Simulation summary

formula	symmetry	system	theory	atomic volume [Å³/atom]	measured
AlBN2	P-4m2	at 2.5 GPa	WC	8.0	-
TiS	P-62m	-	HSE06	16.5	TiS (R-3m): volume = 14.86 Å³/atom (diffraction)
KLa2TaS4O2	P-1	-	vdW-DF2	24.3	-
HfVS2Se2	C2/m	-	r2SCAN+rVV10	21.4	-
PtAl5	P-3m1	-	PET-OMat-S (machine-learned potential)	16.1	-
D023 Pd3In	-	-1% uniaxial strain along [001]	r2SCAN	16.0	-
Ge3C	P6_3mc	-	PET-MAD-S 1.6 (machine-learned potential)	17.0	-
NiCuAl2	R3m	-	PBEsol	12.7	-
Sr2Ru	Fm-3m	-	r2SCAN	31.3	-
ordered Mg0.75Cd0.25Te0.5S0.5	Cmm2	-	rSCAN	28.2	-
ordered Mg0.25Zn0.75Te	P-43m	-	r2SCAN	29.8	-
MgRh2AgB	P4/mmm	-	r2SCAN	14.2	-
BaHBr2	P2/m	-	r2SCAN	29.2	-
NaBrF2	P6_3/mmc	-1% uniaxial strain along [0001]	LDA	16.8	-
Ge2MnSe4	R-3m	at 2 GPa	r2SCAN+rVV10	21.0	-
Sr2Zn2Al	Immm	-	HSE06	27.2	-